Computed values

With r²SCAN, we obtain for Cd2P3Cl [C2/c] a V/N of 22.6 A^3/atom. As measured, Cd2P3Cl (Cc) has a volume of 22.13 Å³/atom (diffraction).